Al2NP in R3m, No. 160, +0.75% (0001) biaxial strain
functional: optB86b-vdW
energy relative to the unstrained cell: 1.219 meV/atom
mean in-plane stress, positive in tension: 1.746 GPa

SnZnO2 in P4mm, No. 99
functional: HSE06@PBE
calculated band gap: 2.2 eV

cubic Cs2AgBiBr6
functional: GGA-PBEsol
mean electronic relative permittivity: 5.474
long-wavelength refractive index (mean over directions): 2.340
birefringence (extraordinary less ordinary index): 0.000

spinel Hf3N4
functional: GGA-PBE
mean electron effective mass: 0.28 m_e

ScAl2As3 in P-6m2, No. 187
functional: MACE-MPA-0 (machine-learned potential)
formation energy: -0.6 eV/atom

Cs2TlNiF6 in Fm-3m, No. 225
functional: r²SCAN
density of states within about 0.2 eV of the Fermi level: 0.152 states/eV per atom
spin polarisation near the Fermi level: 99.82 %
largest spin moment on one atom: 1.261 μB

InSb
functional: SevenNet-0 (machine-learned potential)
formation energy: -0.1 eV/atom
measured: formation enthalpy -30.5 kJ/mol (cubic, 298 K)

MoSi2-type Hf2Cu
functional: r²SCAN
volume: 19 Å³/atom
measured: volume 18.64 Å³/atom (diffraction)

TaVCSi in R3m, No. 160, +2.25% (0001) biaxial strain
functional: GGA-PBE
lattice constant a: 3.109 Å
lattice constant c: 19.00 Å
density: 8.521 g/cm³
mean distance to the nearest neighbour: 2.240 Å
shortest distance from Si to its first shell of neighbours: 2.664 Å
longest distance from Si to its first shell of neighbours: 3.109 Å

ZrTiTa2Si4 in Pmm2, No. 25
functional: revTPSS
density of states within about 0.2 eV of the Fermi level: 0.489 states/eV per atom

Mg2CdZn3O6 in Cm, No. 8, uniaxial [001] strain of -2.25%, laterally clamped
functional: r²SCAN
remark: without LO-TO splitting
highest zone-center phonon frequency: 607 cm-1

4H-SiC in P63mc, +1% biaxial strain in the (11-20) plane
functional: GW (G0W0@PBEsol)
calculated band gap: 2.9 eV
measured: unstrained SiC (4H, P63mc): band gap 3.3 eV (approximate)

ScBiAl2O6 in R3, No. 146, +2% (0001) biaxial strain
functional: HSE06
calculated smallest direct gap: 4.178 eV

Au5Sn in R32
functional: GGA-PBE
lattice constant a: 5.177 Å
lattice constant c: 14.66 Å
density: 16.16 g/cm³
mean distance to the nearest neighbour: 2.947 Å
shortest distance from Sn to its first shell of neighbours: 2.989 Å
longest distance from Sn to its first shell of neighbours: 3.001 Å
measured: a = 5.092, c = 14.333 Å (diffraction), density 17.08 g/cm³ (ζ', hcp)

TiWCu3Ni3 in Pmm2, No. 25
functional: GGA-PBE
density of states within about 0.2 eV of the Fermi level: 0.861 states/eV per atom

cubic Mn3Ga in Fm-3m, No. 225
functional: WC
remark: not the ground state
density of states within about 0.2 eV of the Fermi level: 1.355 states/eV per atom
mean Fermi velocity: 1.536 10⁵ m/s
spin polarisation near the Fermi level: 27.25 %
largest spin moment on one atom: 1.141 μB
measured: Mn3Ga (D0_22, I4/mmm): ordered moment 3.29 μB (for Mn, 2b site, total magnitude, tilted 21 deg from c-axis, neutron diffraction)

YLuSi2O7 in C2, No. 5, fixed LuInSi2O7 cell
functional: HSEsol
calculated smallest direct gap: 6.503 eV

Bi in P4/nmm, No. 129, at 1 GPa
functional: optB88-vdW
density of states within about 0.2 eV of the Fermi level: 0.589 states/eV per atom

Ti5SiN8 in I-4
functional: GFN1-xTB (tight binding)
lowest optical phonon at the zone centre (negative if imaginary): 63.33 cm⁻¹

Mg2Bi in P6/mmm
functional: GGA-PBEsol
remark: doubtful
density of states within about 0.2 eV of the Fermi level: 0.516 states/eV per atom

TaNb3WC5 in R3m
functional: GGA-PBE
volume: 11 Å³/atom

Co2NiAg in I4/mmm, No. 139
functional: AM05
density of states within about 0.2 eV of the Fermi level: 1.331 states/eV per atom
mean Fermi velocity: 2.521 10⁵ m/s
spin polarisation near the Fermi level: -76.96 %
largest spin moment on one atom: 1.664 μB

Au2Ag3Pd3 in P4mm, No. 99
functional: LDA
remark: doubtful
density of states within about 0.2 eV of the Fermi level: 0.376 states/eV per atom

Co3Ru3Ni2 in Pmm2
functional: PET-OMat-S (machine-learned potential)
volume: 12 Å³/atom